Computed values

When the (001) surface of SnOS (space group P213) (8.6 Å film) is calculated with HSEsol, the theoretical bandgap is 1.58 eV. When a (100) film of HfO2 (about 9 Å thick, with Ti for the outermost Hf) is calculated with LDA, the theoretical bandgap is 1.43 eV. We ran optB86b-vdW on an ultrathin sheet of monoclinic WNbS₄ (space group Cm) (1 layer) and found that its theoretical bandgap is 0.00 eV. We ran PBEsol on an ultrathin sheet of Sc₂SeS₂ and found that its theoretical bandgap is 1.30 eV. We ran PBE0@PBE on cubic K2SiF6 (space group Fm-3m) and found that its theoretical bandgap is 10.59 eV. Measurements on it find an optical gap of 9.6 eV (powder, 7.3 K, exciton peak in synchrotron VUV luminescence excitation spectrum). We ran LDA on a (001)-oriented surface of orthorhombic barium carbonate (BaCO₃) (space group Pnma) (17.8 Å film) and found that its theoretical bandgap is 3.69 eV. We ran PBE on a (010)-oriented surface of orthorhombic Al₂GaP₃ (space group Imm2) (5.8 Å film) and found that its theoretical bandgap is 0.60 eV. When a (100)-oriented surface of monoclinic NiRuSi₄ (space group C2/m) (18.8 Å film) is calculated with PBE, the theoretical bandgap is 0.00 eV. When an ultrathin sheet of Pt₂TeS₃ is calculated with HSE06@PBE, the theoretical bandgap is 1.81 eV. When rhombohedral ZnBe₃SSe₃ (space group R3m) is calculated with HSE03, the theoretical bandgap is 3.31 eV. We ran GW (G0W0@PBE) on AgNbO3 (space group P4/mbm) and found that its theoretical bandgap is 1.86 eV. Experimentally, AgNbO3 (phase not stated) has a band gap of 2.9 eV. When a (010) film of TaW (about 9 Å thick ({110} on the underlying cubic axes)) is calculated with PBEsol, the theoretical bandgap is 0.00 eV. We ran PBE on the (101) surface of L10 PdPt (space group P4/mmm) (13.5 Å film) and found that its theoretical bandgap is 0.00 eV. We ran PBEsol on a (110)-oriented surface of β-lithium aluminide (11.2 Å film) and found that its theoretical bandgap is 0.00 eV. As measured, bulk LiAl (NaTl type, Fd-3m) has a band gap of 0 eV (metallic, no gap). When an ultrathin sheet of hexagonal boron nitride (BN) (space group P6̄m2) (1 layer) is calculated with non-SCC DFTB+LJ (tight binding), the theoretical bandgap is 3.93 eV. When BN (P-6m2) is measured, the optical gap is 5.83 eV (film, 1 layer, UV-vis absorption). When tetragonal lead(II) oxide (PbO) (space group P4/nmm) is calculated with r²SCAN+rVV10, the theoretical bandgap is 1.49 eV. Experimentally, PbO (P4/nmm) has a band gap of 1.9 eV (tetragonal alpha-PbO, optical measurement).